crystal	space group	system	method	average volume per atom [Å^3/atom]	measured
orthorhombic Cd2(OH)3F	Imm2	-	r2SCAN+D4	10.7	-
monoclinic KBiCdO4	P2/m	nonmagnetic calculation	r2SCAN+rVV10	14.9	-
orthorhombic SnWO4	-	-	r²SCAN	13.8	volume 13.65 Å³/atom (diffraction)
orthorhombic ScZnAl	Cmcm	-	r²SCAN	17.2	-
K3Nb(O2)4	I-42m	-	r²SCAN	15.0	-
orthorhombic Fe2O2(OH)Cl	Pmn21	-	r2SCAN+U+rVV10	12.9	-
orthorhombic CsPbBr3	-	-	r2SCAN+rVV10	36.9	volume 39.66 Å³/atom (293 K, diffraction)
Zn4Ni2GeO8	I4/mmm	-	PBEsol	9.9	-
monoclinic BeGeF4	P21/m	-	r²SCAN	13.5	-
LaPdAs	P63/mmc	-	r²SCAN	22.4	-
Ca3MnO4	P2/c	-	r2SCAN+U	13.0	-
monoclinic K3NBr6	C2/m	-	r²SCAN	34.7	-
trigonal SiN	P-3m1	-	r²SCAN	12.6	-
trigonal BaZn2Sb2	P-3m1	nonmagnetic calculation	r²SCAN	29.1	-
Cs3FeO4	I222	-	r2SCAN+U	39.0	-
orthorhombic Li2Mg2GeO5	Cmc21	-	r²SCAN	11.1	-
Zr8Ti	Pmmm	-	r²SCAN	22.5	-
rhombohedral Sr2Mg17	R-3m	-	r²SCAN	25.8	Sr2Mg17 (P63/mmc): volume 26.19 Å³/atom (diffraction)
tetragonal Rb2CuMnCl6	P42/mnm	-	PBE	26.4	-
RbInGa2	Imm2	-	r²SCAN	28.1	-
rhombohedral Pt4Si3P2S3	R3	-	HSE06	15.9	-
tetragonal LiZnPS4	I-4	-	r²SCAN	21.4	volume 20.96 Å³/atom (diffraction)
tetragonal Fe3NiAs2	I-42d	-	r²SCAN	14.0	-
NaNi2O4	P2/m	-	r²SCAN	10.8	-
tetragonal VCo2Pt2	I4/mmm	-	r²SCAN	13.1	-
cubic Na4SnSe4	P-43m	-	r2SCAN+rVV10	28.5	-
LaNiZn	P-62m	-	PBE	20.1	-
cubic VO2	Fd-3m	-	r2SCAN+U	22.7	VO2 (P21/c): volume 9.79 Å³/atom (diffraction)
monoclinic Tl2LaF5	C2/c	-	PBE	20.5	-
CsZn2AlS4	Ima2	-	PBE	29.7	-
rhombohedral Ir3S8	R-3	-	r²SCAN	16.7	-
Ni2AlSi	P63/mmc	-	r²SCAN	12.0	-